In the lab, unstrained GaSb (F-43m) shows a band gap of 0.67 eV (direct). According to DFT (PBE), zinc-blende GaSb (F-43m) (-3.6% biaxial strain in the (001) plane, other dimensions held) (remark: doubtful: the gap is so narrow that the bands may be crossed or inverted) has a computed VBM–CBM gap of 0.1 eV.

According to PET-OMat-S (machine-learned potential), trigonal ordered Sc0.5Al0.5N (P3m1) (under biaxial strain of -4.5% in the (0001) plane) has an energy difference ΔE with respect to the unstrained lattice of 41.53 meV per atom and a mean in-plane stress σ_∥ (positive = tensile) of -12.97 GPa.

At the DFT (PBEsol) level, tetragonal NbRh (P4/mmm) shows a ΔH_f of -0.4 eV atom⁻¹.

According to DFT (LDA), cubic ordered Zn0.25Cd0.75O (Pm-3m) (remark: doubtful: the cell and its end members may not have kept one structure) has a CdO–ZnO mixing energy (Fm-3m endmembers as reference) of 82.36 meV per atom.

At the DFT (PBEsol) level, tetragonal BGaP2 (P-4m2) shows a G_VRH of 83.90 GPa, a Young's modulus (Voigt–Reuss–Hill average) of 203.2 GPa, an elastic constant C11 of 234.7 GPa, an elastic constant C12 of 34.73 GPa and an elastic constant C13 of 72.47 GPa.

At the DFT (r2SCAN) level, tetragonal SnZnS2 (P-4m2) (remark: doubtful: the gap is so narrow that the bands may be inverted) shows a conduction-band effective mass of 0.35 mₑ.

At the PET-OMAD-S (machine-learned potential) level, tetragonal ordered In0.75Al0.25As (P-4m2) (remark: without LO-TO splitting) shows a highest Γ-point phonon frequency of 337 cm-1.

Experiment gives ZnTe (P63mc) a volume of 27.59 Å³/atom (diffraction). At the PET-OMAD-S (machine-learned potential) level, hexagonal zinc telluride (P63mc) shows an average volume per atom of 28 A^3/atom.

At the DFT (PBE) level, Li2ZrN2 (P-3m1) (-1.6% biaxial strain in the (0001) plane) shows a computed VBM–CBM gap of 1.6 eV.

At the PET-OMat-S (machine-learned potential) level, tetragonal NiCuAl (I4mm) shows an elastic constant C44 of 103.3 GPa and a Hill-averaged Poisson ratio of 0.377.

At the DFT (PBEsol) level, tetragonal CuGeP2 (I-42d) shows an average volume per atom of 18 A^3/atom.

At the DFT (r2SCAN) level, CsCl-type MgAg shows an electronic DOS in a window of about ±0.2 eV centered on the Fermi energy of 0.276 states/eV per atom, a Fermi-surface average of v_F of 13.37 10⁵ m/s, a Drude plasma energy ħω_p averaged over directions of 8.609 eV and an orientation-averaged ρλ product of 9.302 10⁻¹⁶ Ω m².

According to DFT (PBEsol), cubic ordered HfNiSn0.75Ge0.25 (P-43m) has an average volume per atom of 18 A^3/atom.

Experimentally, BaF2 (fluorite, Fm-3m) at ambient pressure has a smallest direct gap of 11.0 eV (single crystal, Γ15-Γ1 interband transition, above exciton peak, reflection spectra). At the PBEsol+D3 level, cubic barium fluoride (Fm-3m) (P = 4 GPa) shows a computed direct gap E_g,dir of 7.269 eV.

At the MS2 level, hcp cadmium metal shows an electronic DOS in a window of about ±0.2 eV centered on the Fermi energy of 0.215 states/eV per atom and a Fermi-surface average of v_F of 14.46 10⁵ m/s.

At the AM05 level, tetragonal GaAl2BN4 (I-42m) shows an average volume per atom of 9 A^3/atom.

At the PET-OMat-S (machine-learned potential) level, hexagonal BeZnS2 (P63mc) shows an average volume per atom of 17 A^3/atom.

At the DFT (PBEsol) level, CuAu-ordered Ga0.5Al0.5N (P-4m2) (under biaxial strain of +2.4% in the (001) plane) shows an incompressibility of 179 GPa.

As measured, unstrained In (I4/mmm) has a volume of 26.14 Å³/atom (diffraction). According to DFT (PBEsol), body-centered tetragonal indium (under biaxial strain of +1.5% in the (110) plane) has an average volume per atom of 25 A^3/atom.

According to DFT (PBEsol), chalcopyrite lithium gallium telluride (I-42d) has a ΔH_f of -0.6 eV atom⁻¹.

At the DFT (r2SCAN) level, cubic potassium hexafluoronickelate (K2NiF6) (Fm-3m) (using the K2SiF6 cell parameters) shows a computed direct gap E_g,dir of 2.383 eV.

In experiments on BP (F-43m), the volume is 11.77 Å³/atom (diffraction). According to GFN1-xTB (tight binding), wurtzite boron phosphide (P63mc) has an average volume per atom of 12 A^3/atom.

At the DFT (PBEsol) level, tetragonal Mg2RhAu (P4/mmm) shows a ρ of 9.222 g/cm³, an average nearest-neighbor distance of 2.745 Å, an average distance d_avg from Rh to the 8 nearest atoms of 2.745 Å and an average distance d_avg from Au to the 8 nearest atoms of 2.745 Å.

Experiment gives CuAl (C2/m) a volume of 14.03 Å³/atom (diffraction). At the DFT (PBE) level, hexagonal CuAl (P-6m2) shows an average volume per atom of 14 A^3/atom.

According to DFT (PBEsol), rhombohedral strontium nitride hydride (Sr2NH) (R-3m) (+1.2% strain applied along the [11-20] axis) has a length of lattice vector c of 18.67 Å, a ρ of 4.094 g/cm³, an average nearest-neighbor distance of 2.616 Å, a smallest first-neighbour distance of nitrogen of 2.557 Å, a distance from nitrogen to the furthest atom in its first coordination sphere of 2.575 Å and an average transverse strain of -0.269 %.

Measurements on CaS (Fm-3m) at ambient pressure find a static permittivity of 9.3. According to DFT (LDA), rock-salt CaS (Fm-3m) (at 2 GPa) has a low-frequency dielectric constant of 11.

According to GFN1-xTB (tight binding), ZB indium(III) phosphide (under biaxial strain of -0.75% in the (001) plane) has an energy difference ΔE with respect to the unstrained lattice of 0.721 meV per atom and a mean in-plane stress σ_∥ (positive = tensile) of -0.584 GPa.

Measurements on Al (Fm-3m) at ambient pressure find a volume of 16.41 Å³/atom (diffraction). At the PET-OMat-S (machine-learned potential) level, cubic aluminum (Al) (Fm-3m) (P = 9 GPa) shows an average volume per atom of 15 A^3/atom.

According to PET-OMAD-S (machine-learned potential), TaMoC2 (P-3m1) has a G_VRH of 204.1 GPa, a Young's modulus (Voigt–Reuss–Hill average) of 504.9 GPa, an elastic constant C11 of 532.4 GPa, an elastic constant C12 of 157.7 GPa, an elastic constant C13 of 210.3 GPa and an elastic constant C33 of 691.5 GPa.

According to DFT (PBEsol), L10 NiCu (P4/mmm) has a ΔH_f of 0.0 eV atom⁻¹.

At the GFN1-xTB (tight binding) level, tetragonal In2AlP2As (I-4m2) shows an average volume per atom of 25 A^3/atom.

Experimentally, CuGaO2 (R-3m) has a density of 6.034 g/cm³ (X-ray). According to DFT (PBEsol), 2H-CuGaO2 (P63/mmc) has an a of 2.967 Å, a length of lattice vector c of 11.42 Å, a ρ of 6.306 g/cm³ and an average nearest-neighbor distance of 1.879 Å.